* C12H10Cl2HgN4 in P-1: r2SCAN+rVV10 atomic volume 11.3 A^3/atom
* Pd8B2As in C2/m: r2SCAN atomic volume 13.6 A^3/atom
* PdCs2As2 in Cmcm: r2SCAN+rVV10 atomic volume 33.1 A^3/atom
* C9H7Br2NO2 in Cc: r2SCAN+rVV10 atomic volume 11.4 A^3/atom; vs experiment: volume = 11.96 Å³/atom (213 K, diffraction)
* RbAgNpBr6 in P-31c: r2SCAN+U atomic volume 39.1 A^3/atom
* Al2CuNi3Hf2 in P3m1: r2SCAN atomic volume 14.4 A^3/atom
* AgSrBa3 in P2_1/m: r2SCAN atomic volume 54.0 A^3/atom
* VZrB3 in Cmcm: r2SCAN atomic volume 9.8 A^3/atom
* Ti3Fe2In in P4/mmm: r2SCAN atomic volume 15.5 A^3/atom
* Ti7S12 in P-1: r2SCAN atomic volume 18.6 A^3/atom
* AuAs4 in P2_1/c: r2SCAN atomic volume 22.6 A^3/atom
* Al3PdLa3Ge2 in P-62m: r2SCAN atomic volume 22.9 A^3/atom
* Cu2Cs3F7 in I4/mmm: r2SCAN atomic volume 17.2 A^3/atom
* Tl5AsS4Cl2 in Amm2: r2SCAN+rVV10 atomic volume 29.1 A^3/atom
* TiZr2Mg3N6 in C2/m: r2SCAN atomic volume 10.9 A^3/atom
* Tl2AgBiF6 in C2/m: r2SCAN atomic volume 18.9 A^3/atom
* Ga2PtTi2 in P4/mbm: r2SCAN atomic volume 15.8 A^3/atom
* YNaRb2Br6 in P2_1/c: r2SCAN+rVV10 atomic volume 33.6 A^3/atom
* BiPrK2S4 in P2/m: r2SCAN+rVV10 atomic volume 27.4 A^3/atom
* Fe2TbSi2 in I4/mmm: r2SCAN atomic volume 15.7 A^3/atom
* Ni2ZrSrAs2 in P6_3/mmc: r2SCAN atomic volume 18.5 A^3/atom
* Ag8In2Al in C2/m: r2SCAN atomic volume 18.5 A^3/atom
* MoCaNaF6 in P-31c: r2SCAN+U atomic volume 14.5 A^3/atom
* Rh3SrGe2 in Imma: r2SCAN atomic volume 17.5 A^3/atom
* AuVHf2N in P4/mmm: r2SCAN atomic volume 15.6 A^3/atom
* TmSrIO6 in P-31c: r2SCAN atomic volume 15.1 A^3/atom
* Al2Ti6P in P-62m: r2SCAN atomic volume 16.2 A^3/atom
* Ru2NiHfB in P4/mmm: r2SCAN atomic volume 13.0 A^3/atom
* Fe14CoGe in Cmmm: r2SCAN atomic volume 11.8 A^3/atom
* La2Pd3Ge3 in Pmmn: r2SCAN atomic volume 20.8 A^3/atom
* Y3Fe2Ge4 in C2/m: r2SCAN atomic volume 19.4 A^3/atom
* Ga2In4La3 in C2/m: r2SCAN atomic volume 27.9 A^3/atom